Calculated properties

Task: estimate the DFT-r2SCAN result for Mg$_2$B [P$\bar{3}$m1].
Answer: elastic constant C33 107.8 GPa, elastic constant C44 22.79 GPa, Poisson's ratio (Hill average) 0.232, longitudinal speed of sound in a polycrystal 7.819 km/s, transverse speed of sound in a polycrystal 4.622 km/s and elastic Debye temperature 607.1 K

Q: What does PET-OMat-S (machine-learned potential) give for In$_3$Al$_2$P$_5$ [I$\bar{4}$m2] ((001) plane strained biaxially by +1%)?
A: The energy relative to the unstrained cell is 1.439 meV/atom and the mean in-plane stress, positive in tension is 0.938 GPa.

Task: estimate the DFT-r2SCAN result for HfTi$_2$N [Cmmm].
Answer: formation energy -1.15 eV per atom

Task: estimate the DFT-PBEsol result for MgPdInSn [P3m1].
Answer: phonon-limited resistivity at 300 K 13.7 μΩ cm

Q: What does DFT-PBEsol give for vacancy-ordered double perovskite Rb$_2$SnBr$_6$ ((001) plane strained biaxially by +0.75%) (remark: without LO-TO splitting)?
A: The highest zone-center phonon is 212 cm⁻¹.

Task: estimate the SG4 result for Ti$_2$Rh [I4/mmm] ((001) plane strained biaxially by -1.2%) (remark: without LO-TO splitting).
Answer: highest zone-center phonon 352 cm⁻¹

Q: What does DFT-PBEsol give for Cd$_3$HgF$_8$ [Pm] (remark: doubtful)?
A: The hole mass (harmonic mean over directions) is 5.277 m_e.

Task: estimate the MACE-MPA-0 (machine-learned potential) result for Zr$_2$Pt$_2$GaAl [P$\bar{6}$m2].
Answer: lowest optical phonon at the zone centre (negative if imaginary) -46.43 cm⁻¹

Q: What does DFT-r2SCAN give for Hg2ZnSSe2 [P3m1]?
A: The lattice constant a is 4.159 Å, the lattice constant c is 20.84 Å, the density is 6.987 g/cm³ and the mean distance to the nearest neighbour is 2.521 Å.

Q: What does DFT-r2SCAN give for CsRb$_3$K$_2$As$_2$ [P3m1] (ε_[0001] = +2%, uniaxial)?
A: The lattice constant a is 5.880 Å, the lattice constant c is 11.27 Å, the density is 3.037 g/cm³, the mean distance to the nearest neighbour is 3.550 Å, the shortest distance from As to its first shell of neighbours is 3.395 Å and the longest distance from As to its first shell of neighbours is 3.895 Å.

Task: estimate the GW (G0W0@r2SCAN) result for Mg$_3$Cd$_3$Se$_2$Te$_4$ [P3m1] ((0001) plane strained biaxially by -1%).
Answer: computed band gap 2.00 eV

In the lab, Sr4Ti3O10 (I4/mmm) shows a band gap of 3.39 eV (film, 49.3 nm, in the basal plane, ellipsometry and reflectivity).
Q: What does DFT-PBEsol give for Sr$_4$Ti$_3$O$_{10}$ [I4/mmm] ((001) plane strained biaxially by +0.5%)?
A: The computed band gap is 1.84 eV.